First-principles data

Calculations on tetragonal Pb$_2$CdF$_6$ [I4/mmm, No. 139] with HSE06@PBE yield a computed smallest direct gap of 5.672 eV. With PBEsol, we obtain for rhombohedral Na$_2$Sb$_4$O$_{11}$ [R$\bar{3}$c, No. 167] (biaxially strained by -1% in the (10$\bar{1}$0) plane) a computed smallest direct gap of 1.030 eV. Calculations on hexagonal InTe [P6$_3$/mmc, No. 194] with HSE06@PBE yield a computed smallest direct gap of 0.842 eV. Experiment gives InTe (P63/mmc) a band gap of 1.8 eV (film, 2 layers, scanning tunnelling spectroscopy). With PBEsol, we obtain for In3GaP4 [R3m] (-1.6% biaxial strain in the (0001) plane) a computed smallest direct gap of 0.549 eV. Experimentally, In0.75Ga0.25P (P63mc) has a band gap of 1.6 eV (nanostructure, 10 K, photoluminescence assigned to band-to-band emission). Calculations on orthorhombic Cs$_3$Cl$_2$Br [Immm, No. 71] (uniaxially strained by -2.4% along [100]) with HSE06 yield a computed smallest direct gap of 5.825 eV. Calculations on hexagonal LaH$_2$F [P6/mmm, No. 191] (uniaxially strained by -3% along [11$\bar{2}$0]) with GW (G₀W₀@PBE) yield a computed smallest direct gap of 3.639 eV. Calculations on a 2D slab of ordered Hf$_{0.5}$Zr$_{0.5}$O$_2$ (uniaxially strained in-plane by +2%, normal to a shortest lattice vector) with PBEsol yield a computed smallest direct gap of 4.581 eV. Calculations on triclinic Li$_3$Te$_4$TaO$_{12}$ [P1, No. 1] with r2SCAN yield a computed smallest direct gap of 3.531 eV. With HSE06@PBE, we obtain for tetragonal Na$_2$HgI$_4$ [I$\bar{4}$, No. 82] (biaxially strained by -1% in the (001) plane) a computed smallest direct gap of 3.212 eV. Calculations on Al2Te3 [R3] (+3% shear strain between [1-100] and [0001]) with BLYP yield a computed smallest direct gap of 0.623 eV. Experimentally, unstrained Al2Te3 (hexagonal, P63mc) has a band gap of 2.2 eV. Calculations on GeSi2O6 [C222] with PBE0@PBE yield a computed smallest direct gap of 7.375 eV. Calculations on wurtzite CdS [P63mc] with GW (G₀W₀@PBE) yield a computed smallest direct gap of 2.021 eV. When it is measured, the band gap is 2.42 eV (wurtzite, at Γ). Calculations on trigonal ordered InTe$_{0.5}$Se$_{0.5}$ [P3m1, No. 156] with GW (G₀W₀@PBE) yield a computed smallest direct gap of 0.525 eV. With PBEsol, we obtain for monoclinic ZnSnN$_2$ [P2$_1$/c, No. 14] (remark: doubtful: the gap is so narrow that the bands may be crossed or inverted) a computed smallest direct gap of 0.109 eV. Calculations on tetragonal BaPbZr$_2$O$_6$ [I$\bar{4}$2m, No. 121] with LDA (VWN) yield a computed smallest direct gap of 3.330 eV. Calculations on tetragonal GeBi$_2$Se$_2$Te$_2$ [I$\bar{4}$m2, No. 119] with mBJ (remark: doubtful: the gap is so narrow that the bands may be crossed or inverted) yield a computed smallest direct gap of 0.128 eV. With PBEsol, we obtain for Mg4SeTe3 [Pm] a computed smallest direct gap of 2.004 eV. Calculations on cubic ZnF$_2$ [Fm$\bar{3}$m, No. 225] with GW (G₀W₀@PBE) yield a computed smallest direct gap of 6.779 eV. When ZnF2 (P42/mnm) is measured, the band gap is 7.0 eV. Calculations on hexagonal Sn$_6$SiO$_8$ [P6$_3$mc, No. 186] with PBE+D3 yield a computed smallest direct gap of 1.658 eV. With TPSS, we obtain for Pb2SSe [R-3m] (+3% biaxial strain in the (0001) plane) a computed smallest direct gap of 0.485 eV. When unstrained PbS0.5Se0.5 (alloy, Fm-3m) is measured, the band gap is 0.33 eV (300 K). With PBE, we obtain for tetragonal ordered Na$_{0.5}$Li$_{0.5}$I$_3$O$_8$ [P$\bar{4}$, No. 81] (10 GPa) a computed smallest direct gap of 2.774 eV. With GW (G₀W₀@PBE), we obtain for monoclinic InAlO$_3$ [Cc, No. 9] a computed smallest direct gap of 4.186 eV. Calculations on rhombohedral ordered Sn$_{1.5}$Ge$_{1.5}$As$_4$ [R3, No. 146] with PBE+D3 (remark: doubtful: the gap is so narrow that the bands may be crossed or inverted) yield a computed smallest direct gap of 0.113 eV. With HSE06@PBE, we obtain for a 2D slab of ordered Cd$_{0.5}$Zn$_{0.5}$F$_2$ (uniaxial ε = +1.2% along the shortest lattice translation) a computed smallest direct gap of 6.361 eV. Calculations on monoclinic GeC$_3$O$_8$ [C2, No. 5] with HSE06 yield a computed smallest direct gap of 6.517 eV. With HSE06@PBE, we obtain for La4ZrSi2O12 [R-3] (-2.4% biaxial strain in the (0001) plane, other dimensions held) a computed smallest direct gap of 6.162 eV. Calculations on hexagonal ordered W$_{0.5}$Mo$_{0.5}$Te$_2$ [P$\bar{6}$m2, No. 187] (1.5 GPa) with HSE06@PBE yield a computed smallest direct gap of 1.502 eV. Calculations on wurtzite ZnO [P6$_3$mc, No. 186] ([1$\bar{1}$00], [0001] shear strain component = +1.8%) with PBE0@PBE yield a computed smallest direct gap of 3.161 eV. In the lab, unstrained ZnO (hexagonal, P63mc) shows a band gap of 3.3 eV. With PBE, we obtain for orthorhombic TlSbHf$_2$O$_6$ [Amm2, No. 38] a computed smallest direct gap of 2.662 eV. With PBE, we obtain for Pb2ZrTiO6 [I4mm] (+2% biaxial strain in the (001) plane, other dimensions held) a computed smallest direct gap of 2.531 eV. Calculations on monoclinic K$_2$S$_2$O$_4$ClF [Pm, No. 6] (uniaxially strained by -3% along [100]) with r2SCAN yield a computed smallest direct gap of 1.937 eV. Calculations on orthorhombic ordered AlP$_{0.75}$As$_{0.25}$ [Amm2, No. 38] with LDA (VWN) yield a computed smallest direct gap of 1.327 eV.